Calculated properties

With evGW@r2SCAN, we obtain for β-cristobalite SiO$_2$ (I-42d) (ε$_{biax}$ = +4.5% in the (110) plane) a calculated E$_g$ (direct) of 9.686 eV. Experiment gives unstrained SiO2 (P42/mnm) an optical gap of 8.75 eV (single crystal, 290 K, optical absorption threshold).